Simulation summary

With optB88-vdW, we obtain for Li2TaNbS6 in #146 a formation energy per atom of -1.2 eV atom⁻¹.

With DFT-PBEsol, we obtain for the MoNiSi(1 1 0) surface in #216 (7.8 Å thick film) a theoretical bandgap energy of 0.0 eV.

Calculations on ZnGePAs in #160 with DFT (LDA) yield a density of states N(E) averaged over approximately EF ± 0.4 eV of 0.230 states/eV per atom.

Calculations on a neutral Cl vacancy in beta-MgCl2 in P-3m1 (27-atom cell, Mg-rich) with MACE-MPA-0+D3(BJ) (machine-learned potential) yield a formation enthalpy of 0.4 eV.

Calculations on the YSc4N5(1 0 0) surface in #12 (4.6 Å thick film) with DFT-PBEsol yield a mean nearest-neighbour distance of 2.021 Å, a slab thickness between the outermost nuclei of 3.220 Å and a closest atom–atom distance of 1.984 Å.

Calculations on an O substitutional on C in HfWCGe in #160 (on 1 of 7 sublattice sites) with DFT-PBEsol yield a density of states N(E) averaged over approximately EF ± 0.4 eV of 0.496 states/eV per atom.

With PET-MAD-S 1.6 (machine-learned potential), we obtain for SrHfPt2Bi2 in #160 a volume per atom of 26 Å³ per atom.

With DFT-PBE, we obtain for a neutral vacancy on the Ni sublattice (next to 2 In, 6 Ni and 3 Sb) in Ni4InSb in #187 (calculated in a cell of 36 atoms) a density of states N(E) averaged over approximately EF ± 0.4 eV of 0.666 states/eV per atom.

With DFT-PBEsol, we obtain for Ni substituting for Co (site 4 of 4) in Co8GeSi7 in R3 (1 in 16) a length of lattice vector a of 6.233 Å, a c of 15.33 Å, a mean dopant-site bond length (CN = 13) of 2.531 Å and a relative change in volume per atom of 0.262 %.

Calculations on the (11-20) surface of PtHg2GaPb2 in R-3m (4.7 Å film) with DFT-PBE yield a theoretical bandgap energy of 0.0 eV.

With DFT-PBE, we obtain for a Sn substitutional on Al (next to 3 As and 1 Sb) in ordered AlAs0.5Sb0.5 in #160 (on 1 of 14 sublattice sites) (remark: doubtful) a total spin moment per cell of 0.238 Bohr magnetons and a maximum atom-resolved spin moment of 0.027 Bohr magnetons.

With DFT-PBE, we obtain for a Zn substitutional on Ga in CaGaGeH in #156 (on 1 of 9 sublattice sites) a length of lattice vector a of 4.161 Å, a c of 4.814 Å, an average distance from the dopant site to its nearest neighbor of 1.746 Å and a relative change in volume per atom of -0.198 %.

Calculations on an ultrathin sheet of ordered Sb2Te1.5S1.5 with HSE06@PBE yield a theoretical bandgap energy of 1.1 eV.

Measurements on bulk HfGeTe4 (Cmc21) find an optical gap of 0.6 eV (assuming an indirect gap, at room temperature, from a Tauc plot of absorption). Calculations on the HfGeTe4(1 1 0) surface in #36 (11.5 Å thick film) with vdW-DF-cx yield a theoretical bandgap energy of 0.5 eV.

Calculations on SbAsI6 in #146 with DFT (LDA) yield a bulk modulus B of 15 GPa.

With DFT-PBEsol, we obtain for the ScPdZnAl(1 1 0) surface in #216 (9.0 Å thick film) a work function φ of 4.1 eV.

With DFT-PBE, we obtain for the Heusler TiCo2Sn(1 1 0) surface (8.5 Å thick film) a density of states N(E) averaged over approximately EF ± 0.2 eV of 0.764 states/eV per atom, a spin polarisation near the Fermi level of 6.59 % and a maximum atom-resolved spin moment of 0.690 Bohr magnetons.

With SevenNet-l3i5+D3(BJ) (machine-learned potential), we obtain for Sr2ZrTiO6 in Fm-3m a formation energy per atom of -3.3 eV atom⁻¹.

In experiments on bulk ZrO2 (monoclinic, P21/c), the smallest direct gap is 5.3 eV (electron energy loss spectroscopy). With DFT (LDA), we obtain for the (0 1 0) surface of baddeleyite (zirconium oxide) (7.9 Å thick film) a theoretical minimum direct energy gap of 2.206 eV.

Calculations on CdMnSeTe in #160 with DFT-PBE (remark: not the ground state; doubtful) yield a conduction-band effective mass of 0.74 mₑ.

With WC, we obtain for a neutral vacancy on the O sublattice (next to 2 Ti and 1 Zr) in HfZrTi2O8 in #21 (36-site supercell, all Δμ = 0 relative to the elemental phases) (remark: doubtful: it includes the strain energy of another functional's geometry) a formation enthalpy of 5.4 eV.

Calculations on the Cu2HfP2(0001) surface in #164 (6.1 Å thick film) with DFT-PBEsol (remark: doubtful) yield a work function φ of 4.2 eV.

With DFT-PBE, we obtain for the α-cristobalite germanium oxide(0 0 1) surface (9.1 Å thick film) an ionisation energy of 8.1 eV.

With HSE06@PBE, we obtain for the InGaAlSb3(1 0 0) surface in #44 (8.9 Å thick film) an electron affinity of 3.7 eV.